Crystal  Symmetry  System  Theory  Remark  Result  lab value
AlGaSb2  Cm  -  PBE  -  density of states within about 0.2 eV of the Fermi level 0.398 states/eV per atom; mean Fermi velocity 9.234 10⁵ m/s  -
K2NiF4-type ZrSr2O4  -  biaxially strained by +1.6% in the (001) plane  revTPSS  -  volume 16.0 Å³/atom  -
PbSi2N4  Pm  -  LDA  -  mean electron mass 0.34 m_e  -
TiMoRh3Co3  P4mm  -  PET-OMat-S (machine-learned potential)  -  shear modulus (Hill average) 126.6 GPa; Young's modulus (Hill average) 318.6 GPa; elastic constant C11 334.3 GPa; elastic constant C12 166.8 GPa; elastic constant C13 160.7 GPa; elastic constant C33 332.5 GPa  -
NbTaCu2O6  R3  in the Na2TaNbO6 lattice  PBE  doubtful  mean electron mass 2.32 m_e  -
HfMgN2  I-42d  -  PBEsol  -  density 6.893 g/cm³; mean distance to the nearest neighbour 2.064 Å; lattice constant a 4.812 Å; lattice constant c 9.606 Å; mean distance from the Hf site to its 4 nearest neighbours 2.046 Å  -
Mg5In  R32  -  MACE-MPA-0 (machine-learned potential)  -  energy of formation -0.04 eV/atom  -
NbSe2  -  atomically thin sheet, under an in-plane biaxial strain of +2.4%  PBE  -  mean distance to the nearest neighbour 2.636 Å; height between the outermost atoms 3.304 Å; shortest distance from Nb to its first shell of neighbours 2.636 Å; longest distance from Nb to its first shell of neighbours 2.636 Å  -
β-Si3N4  -  biaxially strained by +1.5% in the (11-20) plane  GFN1-xTB (tight binding)  -  hole mass (harmonic mean over directions) 1.695 m_e; energy relative to the unstrained cell 5.404 meV/atom; mean in-plane stress, positive in tension 5.029 GPa  -
In2GaAlSb4  Pmm2  -  PBEsol  -  volume 31.7 Å³/atom  -
NaV2O5  Cmcm  -  PBEsol  -  volume 14.1 Å³/atom  NaV2O5 (Pmmn): volume 12.12 Å³/atom (diffraction)
NbVSiN  R3m  -  PBEsol  -  calculated band gap 0.00 eV  -
ReMo2S5Se  -  atomically thin sheet, under an in-plane biaxial strain of +1.6%  PBE  doubtful  work function 4.07 eV  -
AuAgZn2  Fm-3m  +1.6% biaxial strain in the (001) plane  SevenNet-l3i5 (machine-learned potential)  -  volume 16.2 Å³/atom  unstrained AuAgZn2 (Fm-3m): volume 15.60 Å³/atom (diffraction)
Cd2SeTe  Pmn2_1  -  PBEsol+D3  -  lowest optical phonon at the zone centre (negative if imaginary) 24.00 cm⁻¹  -
Ga2YLuO6  Imm2  -  r2SCAN  -  energy of formation -2.92 eV/atom  -
Ni3MgO4  R-3m  at 6 gigapascals  rigid-ion Morse (force field)  -  volume 9.0 Å³/atom  -
Hf5C2N3  R-3m  -  vdW-DF-C09  -  calculated band gap 0.00 eV  -
TiFeLa2S6  Fm-3m  at 1.5 gigapascals  r2SCAN  -  volume 19.3 Å³/atom  -
Na3Hg  Fm-3m  at 1.5 GPa  PBEsol  -  lattice constant a 7.370 Å; density 4.472 g/cm³; mean distance to the nearest neighbour 3.191 Å; shortest distance from Na to its first shell of neighbours 3.191 Å; longest distance from Na to its first shell of neighbours 3.191 Å; change in volume -8.280 %  Na3Hg (α, Na3As type, P63/mmc) at ambient pressure: density 3.56 g/cm³ (307 K, X-ray density from lattice parameters)
Nb2PbO6  R3  -  PBE  -  volume 14.3 Å³/atom  Nb2PbO6 (R3m): volume 13.62 Å³/atom (diffraction)
Nb2SnS6  P-3m1  -  rev-vdW-DF2  -  lowest optical phonon at the zone centre (negative if imaginary) 30.17 cm⁻¹  -
Al2CTe  R3m  +1.5% shear strain between [1-100] and [0001]  PBE  -  energy relative to the unstrained cell 0.309 meV/atom; shear stress 0.333 GPa  -
TaWSTe3  P3m1  at 4 gigapascals  LDA+SOC  -  calculated band gap 0.00 eV  -